DFT results

| crystal | symmetry | case | functional | remark | result | experiment |
|---|---|---|---|---|---|---|
| HgZnSeS | Cc | - | PET-OMAD-S (machine-learned potential) | - | atomic volume 24 Å3/atom | - |
| RbNaTeBr6 | P312 | - | r²SCAN | - | E_f -1.2 eV per atom | - |
| Cu2CdCl4 | P-42m | - | PBEsol | without LO-TO splitting | maximum zone-center phonon frequency (no LO-TO splitting) 269 cm-1 | - |
| Hf3Se5Te | R3 | - | PET-OMat-S+D3(BJ) (machine-learned potential) | - | c44 15.62 GPa; Poisson's ratio νH in the Hill approximation 0.184 | - |
| CsCdP | P4/nmm | - | r2SCAN+SOC | - | calculated Eg 0.7 eV | - |
| InBPSb | Pmm2 | - | PET-OMat-S (machine-learned potential) | - | E_f 0.1 eV per atom | - |
| SO3 | P21/c | - | evGW@r2SCAN | - | calculated Eg 10.3 eV | - |
| CrAl4 | Im-3m | - | PBEsol | - | atomic volume 18 Å3/atom | - |
| digallium pentatelluride | I4/m | - | r²SCAN | - | atomic volume 33 Å3/atom | - |
| PbO2 | I41/amd | +3% biaxial strain in the (100) plane, other dimensions held | r²SCAN | - | N(E) within ~0.2 eV of EF 0.676 states/eV per atom; strain-induced change in total energy 21.51 meV/atom; mean biaxial stress (tension positive) 6.621 GPa | - |
| In6P3AsSb2 | P3m1 | ε_[1-100] = -0.5%, uniaxial | PBEsol | without LO-TO splitting | maximum zone-center phonon frequency (no LO-TO splitting) 309 cm-1 | - |
| B2 PdCu | Pm-3m | - | PBEsol | - | N(E) within ~0.2 eV of EF 1.003 states/eV per atom; ⟨vF⟩ 3.056 10⁵ m/s | - |
| BaPtAl2 | R-3m | - | PET-OMat-S (machine-learned potential) | - | compression modulus 57 GPa | - |
| Ba3Sb2O8 | R-3m | - | r2SCAN+D3(BJ) | - | atomic volume 17 Å3/atom | - |
| chalcostibite copper antimony disulphide | Pnma | -1.5% (001) biaxial strain | r2SCAN0 | - | calculated Eg 2.5 eV | unstrained CuSbS2 (Pnma): band gap 1.4 eV (powder, diffuse reflectance) |
| Cs2Na2HgSb2 | R-3m | - | BLYP+D3(BJ) | - | E_f -0.4 eV per atom | - |